Hf2CN in P4/mmm by DFT-PBE (remark: doubtful: it includes the strain energy of another functional's geometry) → formation energy referenced to the Fm-3m phases of HfN and HfC -68.38 meV atom⁻¹
monoclinic copper(II) fluoride, (010) surface plane, 9.3 Å film by r2SCAN+D3(BJ) → electronic DOS in a window of about ±0.2 eV centered on the Fermi energy 0.740 states/eV per atom
Mg2InGa3O8 in R-3m by DFT-PBEsol → formation energy -2.16 eV/atom
InAg in Pm by DFT (LDA) → formation energy -0.01 eV/atom
orthorhombic TiNiSi in Pnma by DFT-PBE → length of lattice vector a 6.159 Å, unit cell dimension b 3.662 Å, unit cell dimension c 7.031 Å, crystal density 5.639 g/cm3, mean nearest-neighbor separation 2.401 Å, smallest interatomic separation 2.309 Å; vs experiment: a = 6.148, b = 3.67, c = 7.017 Å (diffraction, on the paper's own axes)
Zn2SnO3 in Cm by DFT-PBE → crystal density 5.639 g/cm3, mean nearest-neighbor separation 2.035 Å, length of lattice vector a 13.04 Å, unit cell dimension b 3.350 Å, unit cell dimension c 8.437 Å, conventional-cell β 108.1 degrees
HfN in P63/mmc, (10-10) surface, 13.6 Å film by DFT-PBE → electronic DOS in a window of about ±0.2 eV centered on the Fermi energy 0.337 states/eV per atom
hexagonal graphite (carbon), Li_C center (site 1 of 2), 3.57% Li by DFT (LDA) (remark: doubtful: the cell's symmetry or starting geometry may have kept it from a lower structure) → net spin magnetisation per cell 3 Bohr magnetons, highest spin moment of any atom 0.262 Bohr magnetons
platinum diarsenide (PtAs2) in Pa-3 by DFT-PBE → length of lattice vector a 6.058 Å; vs experiment: a = 5.94 Å (sperrylite, pyrite type, X-ray diffraction)
yttrium platinum antimonide (YPtSb) in F-43m, (110) surface plane, 11.5 Å film by LAK → computed energy gap 0.00 eV; vs experiment: bulk YPtSb (F-43m): band gap = 0.16 eV (high-temperature resistivity)
Mg3O2Se in P-3m1, (11-20) surface, 5.0 Å film by DFT-PBE → E_vac − E_CBM 4.14 eV
Ti3HfSi8 in C2, Ga_Si center (next to 2 Si and 4 Ti), 1 in 24 by PET-OMAD-S (machine-learned potential) → ΔE_sub 0.16 eV
GaInN2 in P3m1 by PW91 → computed energy gap between occupied and unoccupied states 0.154 eV
germanium diiodide (GeI2) in R-3m, 2D sheet, 1 layer by DFT (LDA) → IP 5.85 eV
Al6C3SeS2 in P31m, (10-10) surface plane, 5.2 Å film by SevenNet-l3i5 (machine-learned potential) → γ_surf 1.01 J/m^2
WSeTe in P6_3mc, 2D sheet, 1 layer by rVV10 (remark: doubtful) → E_vac − E_CBM 4.08 eV
TiSi in Cmmm, (010) surface, 8.3 Å film by DFT-PBEsol → mean nearest-neighbor separation 2.617 Å, vertical distance between the film's topmost and bottommost nuclei 6.149 Å, smallest interatomic separation 2.616 Å
AlIn3O6 in R3, V_O^0 center (site 1 of 2), 40-atom cell, from the pure elements by MACE-MPA-0 (machine-learned potential) → formation enthalpy 4.24 eV
tolbachite (copper(II) chloride) by r2SCAN+D3(BJ) → volume per atom 21.4 A^3/atom; vs experiment: volume = 21.92 Å³/atom (diffraction)
HgCd3STe3 in P3m1 by DFT-PBEsol → length of lattice vector a 4.482 Å, unit cell dimension c 14.65 Å
NbHfC2 in R-3m, (10-10) surface plane, 4.6 Å film by DFT-PBEsol → computed energy gap 0.00 eV
magnesium metasilicate (MgSiO3) in C2/m, Mg_Si^0 center, 30-atom cell, from the pure elements by SevenNet-l3i5 (machine-learned potential) → formation enthalpy 3.78 eV
ZnMg2O3 in C2/m, (100) surface plane, 6.4 Å film by PBE+D3(BJ) (remark: doubtful: it includes the strain energy of another functional's geometry) → γ_surf 1.30 J/m^2
sylvanite (AgAuTe4), Te_i^0 center, 24-atom cell, from the pure elements by PBE+D3(BJ) (remark: doubtful: it includes the strain energy of another functional's geometry) → formation enthalpy 0.95 eV
Ge2SSe in Pm, 2D sheet, 2 layers by DFT (LDA) → computed energy gap 1.11 eV; vs experiment: bulk Ge2SSe (alloy, Pnma): band gap = 1.28 eV (optical absorption)
MoW2Si6 in C222, (001) surface plane, 19.8 Å film by DFT-PBE → work function φ 4.36 eV
NiRuGe2 in P2_1, (100) surface plane, 14.3 Å film by r2SCAN+rVV10 → DOS(EF) 0.373 states/eV per atom
Nb2KCsO6 in P4/mmm by DFT-PBEsol → volume per atom 13.2 A^3/atom
Hf3Mg2O8 in P6_3mc, Cu_Mg center (4-fold site), 1 in 4 by HSEsol → computed width of the largest electronic gap close to EF 3.009 eV, computed energy gap between occupied and unoccupied states 2.610 eV
Al2CTe in R3m, (11-20) surface plane, 7.2 Å film by hybrid DFT (HSE06) → IP 5.11 eV
Sc2CO in R-3m, neutral O vacancy, 28-atom cell by DFT (r2SCAN) → electronic DOS in a window of about ±0.4 eV centered on the Fermi energy 0.143 states/eV per atom
Ta3CN2 in Cm, (010) surface plane, 5.9 Å film by DFT-PBEsol → computed energy gap 0.00 eV